## 2H-TaS2 (space group P6_3/mmc), nonmagnetic calculation
r2SCAN+rVV10 results
ΔHf: -1.20 eV per atom
experiment: TaS2 (P63/mmc): formation enthalpy -354 kJ/mol, or -1.223 eV/atom (powder, Kubaschewski's thermochemical tables)

## Pt2PdSi (space group Pnma)
DFT-r2SCAN results
ΔHf: -0.57 eV per atom

## Sn3Ta7O20 (space group C2/c)
DFT-r2SCAN results
ΔHf: -2.72 eV per atom

## SrY11Zn2S10 (space group C2/m)
DFT-r2SCAN results
ΔHf: -1.97 eV per atom

## Mn2Fe6GeAs7 (space group Pm)
DFT-r2SCAN results
ΔHf: -0.12 eV per atom

## Ti2TaGe2C2 (space group P-3m1)
DFT-r2SCAN results
ΔHf: -0.69 eV per atom

## Zr8O15 (space group Pmm2)
DFT-r2SCAN results
ΔHf: -3.60 eV per atom

## Ca4Ni3Cr(P2O7)4 (space group P1)
r2SCAN+U results
ΔHf: -2.63 eV per atom

## Li2CaLa2Ta2SiO12 (space group I4_1/acd)
DFT-r2SCAN results
ΔHf: -3.24 eV per atom

## Cs2SrI4 (space group Pbca)
DFT-r2SCAN results
ΔHf: -1.86 eV per atom

## La11LuZn11GeSi12 (space group P-6m2)
DFT-r2SCAN results
ΔHf: -0.71 eV per atom

## SrAg2O4 (space group P4_2/mmc)
DFT-r2SCAN results
ΔHf: -0.97 eV per atom